With HSE06 hybrid DFT, we obtain for TiPd2In (P4/mmm) a computed energy gap of 0.00 eV. With HSE06 hybrid DFT, we obtain for SrMg₂Bi₂ (Fmmm) a computed energy gap of 0.45 eV. With HSE06 hybrid DFT, we obtain for SrAsH (P2₁/m) (+1.6% equibiaxial strain in (010), other strain components zero) a computed energy gap of 1.28 eV. With DFT (PBEsol), we obtain for antiperovskite Mg₃NSb (under biaxial strain of -0.8% in the (001) plane) a computed energy gap of 0.76 eV. In experiments on Mg3NSb (Pm-3m), the smallest direct gap is 1.3 eV (film, 295 K, optical absorption onset). With HSE06 hybrid DFT, we obtain for Zn₃ScS₄ (Cmmm) a computed energy gap of 0.00 eV. With HSE12s, we obtain for TiIrAg₂ (P4/mmm) a computed energy gap of 0.00 eV. Calculations on Al₄P₃As (P4̄m2) (under biaxial strain of +1% in the (001) plane) with rSCAN yield a computed energy gap of 1.76 eV. With BEEF-vdW, we obtain for WIr7 (Fm-3m) a computed energy gap of 0.00 eV. Calculations on CdMg₂O₃ (P3m1) with TM yield a computed energy gap of 0.96 eV. Calculations on HfCu5Al (P4/mmm) with HSE06 hybrid DFT yield a computed energy gap of 0.00 eV. Calculations on GaAsSe₄ (P4̄2c) with TPSSh yield a computed energy gap of 1.99 eV. With DD-r2SCANH+SOC, we obtain for Ga2S3 (I41md) a computed energy gap of 4.46 eV. Experimentally, Ga2S3 (Cc) has a band gap of 3.2 eV. Calculations on ZrTa₂Ru (P4mm) with DFT (PBEsol) yield a computed energy gap of 0.00 eV. With DD-r2SCANH, we obtain for Cs3RbAu2P2 (Pm) a computed energy gap of 1.74 eV. Calculations on MoP₂ (molybdenum diphosphide) (C2/m) (under biaxial strain of -1.5% in the (001) plane) with r2SCAN+D3(BJ) yield a computed energy gap of 0.00 eV. In experiments on unstrained MoP2 (orthorhombic Cmc21), the band gap is 0 eV (metallic, no gap). With HISS, we obtain for NbPd₂Al (P4/mmm) (under 8 GPa pressure) a computed energy gap of 0.00 eV.